Simulation summary

## Hf3S4Se2 in P31m, sheet, 1 layer
HSEsol results
theoretical electronic band gap: 1.65 eV

## Bi₂Te₃ in R3m
HISS results
theoretical electronic band gap: 0.85 eV
experiment: Bi2Te3 (R-3m): band gap = 0.21 eV

## WB, (100) thin film, t ≈ 10 Å, outermost W atoms replaced with Mo
r2SCAN results
vacuum work function: 4.46 eV

## (100) YbMn₂Ge₂ surface in I4/mmm, slab thickness = 5.8 Å
PBEsol results
γ_surf: 1.82 J/m²

## InAl2As3 in Cc, Pb substituting for Al (site 1 of 2), 1 in 12
r2SCAN results
remark: doubtful
substitution energy E_sub: 2.09 eV

## (001) Ta₁₁Ru surface in Immm, slab thickness = 20.6 Å
r²SCAN+SOC results
vacuum work function: 4.84 eV

## BaIrIn2 in Cmcm, (001) surface, 4.0 Å film
BEEF-vdW results
theoretical electronic band gap: 0.00 eV

## Ga₃NAs₂ in C222₁, neutral As vacancy (site 2 of 2), 24-site supercell, all Δμ = 0 relative to the elemental phases
HSE06 results
remark: doubtful: it includes the strain energy of another functional's geometry
energy of formation: 2.77 eV

## BaCoO₂ in P3₁21
PBEsol results
D(E) averaged from about 0.4 eV below to about 0.4 eV above E_F: 0.587 states/eV per atom
near-E_F spin polarization: -85.65 %
highest spin magnetic moment among all atomic sites: 2.273 Bohr magnetons

## δ1-MoN, Sc-on-Mo substitution, x_Sc = 25%
r2SCAN results
D(E) averaged from about 0.4 eV below to about 0.4 eV above E_F: 0.269 states/eV per atom

## Mn2Pd3Cu in P4/mmm
PBEsol results
remark: not the ground state
average volume per atom: 13.9 Å³/atom

## CoPt5Ni4 in P4/mmm, (110) surface, 3.8 Å film
AM05 results
D(E) averaged from about 0.2 eV below to about 0.2 eV above E_F: 1.730 states/eV per atom
near-E_F spin polarization: -52.49 %
highest spin magnetic moment among all atomic sites: 2.022 Bohr magnetons

## MgPb3S2Se2 in R3m, (11-20) surface, 8.2 Å film
HSE06 results
theoretical min. direct gap: 2.175 eV

## PdNi₃Ga₃Al in R3, neutral Ni-on-Al antisite defect, 32 atoms/cell
LDA results
D(E) averaged from about 0.4 eV below to about 0.4 eV above E_F: 0.502 states/eV per atom

## Mg4Ag3 in R-3, neutral Ag vacancy, 28-atom cell
LAK results
remark: doubtful
D(E) averaged from about 0.4 eV below to about 0.4 eV above E_F: 0.310 states/eV per atom

## (11-20) TiNb₃C₂P₂ surface in P3m1, slab thickness = 6.5 Å
r2SCAN results
vacuum work function: 4.12 eV

## (110) Ba₄Mg₃Ag surface in P4/mmm, slab thickness = 11.9 Å
PBEsol results
vacuum work function: 2.50 eV

## Cs₂MgFeC₆N₆ in Fm-3m
HSE06 results
theoretical widest DOS gap near the Fermi level E_F: 5.835 eV
theoretical energy of the lowest unoccupied state relative to the highest occupied state: 5.835 eV

## Ba₂CdH₆ in I4/mmm, neutral H vacancy (2-fold site), 36 atoms/cell
HSE06 results
remark: doubtful
theoretical widest DOS gap near the Fermi level E_F: 0.732 eV
net spin magnetization integrated over the cell: 0.250 Bohr magnetons
highest spin magnetic moment among all atomic sites: 0.015 Bohr magnetons

## MnCr₂O₈ in P-3, atomically thin sheet, layer number N = 1
r2SCAN results
remark: doubtful: it includes the strain energy of another functional's geometry
formation energy from the elements: -1.72 eV per atom

## Nb₂CoPt in P4/mmm, neutral Co vacancy, 32-site supercell, all Δμ = 0 relative to the elemental phases
PET-OMat-S (machine-learned potential) results
energy of formation: 1.76 eV

## (110) PtAu₃ surface in P4/mmm, slab thickness = 4.1 Å
TM results
vacuum work function: 5.48 eV

## Ca₂CoC₂N₂ in Ibam
PBEsol+DMFT results
largest screened d-shell local moment in the paramagnetic phase: 0.137 Bohr magnetons
maximum equal-time d-shell moment: 1.312 Bohr magnetons

## (100) Sn₅Se₅S surface in C2/m, slab thickness = 12.2 Å
r²SCAN-L results
vacuum work function: 5.15 eV